DFT results

* TaNi (space group P4/mmm): rMS-RPBEl V/N 14.0 Å³/atom
* BaSrSn2Se4 (space group No. 10): DFT-r2SCAN V/N 30.9 Å³/atom
* NaZr2AsTe2 (space group R-3m): DFT (LDA) V/N 23.9 Å³/atom
* Ca5Ga (space group P4/mmm): DFT-PBEsol V/N 34.6 Å³/atom
* AgPN2 (space group No. 122): DFT-r2SCAN V/N 11.0 Å³/atom
* V3MoCu4Al4 (space group No. 107): DFT-PBEsol V/N 13.3 Å³/atom
* Ba3W2O9 (space group R-3m): DFT (LDA) V/N 13.5 Å³/atom; vs experimental value: Ba3W2O9 (R-3c): volume 14.77 Å³/atom (diffraction)
* cubic dimagnesium silicide, -1% biaxial strain in the (001) plane: DFT-PBEsol V/N 20.8 Å³/atom; vs experimental value: unstrained Mg2Si (Fm-3m): volume 21.22 Å³/atom (diffraction)